When InPtSr (P-62m) is calculated with SevenNet-0 (machine-learned potential), the volume is 24.9 Å^3/atom.
We ran HSE on RuFeTa6 (C2/m) and found that its volume is 16.4 Å^3/atom.
When Co4Nb2TiGe4 (Imm2) is calculated with GGA-PBEsol, the volume is 13.5 Å^3/atom.
When BaLaCuS3 (Cmcm) is calculated with GGA-PBEsol, the volume is 24.1 Å^3/atom.
When Lu2Ba3O5Te (P4/mmm) is calculated with GGA-PBEsol, the volume is 19.8 Å^3/atom.
We ran HISS on NiLi2KO2 (I4/mmm) and found that its volume is 12.8 Å^3/atom.
When AuYSi (Pnma) is calculated with GGA-PBEsol, the volume is 19.1 Å^3/atom. Measurements on AuYSi (P63mc) find a volume of 20.03 Å³/atom (diffraction).
We ran GGA-PBEsol on NiTaSi (F-43m) and found that its volume is 14.7 Å^3/atom.
We ran GGA-PBEsol on SrMg2PtGe (I4mm) and found that its volume is 22.1 Å^3/atom.
We ran rev-vdW-DF2 on PtPdSi2S6 (Cm) and found that its volume is 20.7 Å^3/atom.
We ran PET-OMat-S (machine-learned potential) on CoMnCa2Ba2N4 (Cm) and found that its volume is 19.9 Å^3/atom.
When SnAg4 (I4/m) is calculated with r²SCAN, the volume is 18.5 Å^3/atom.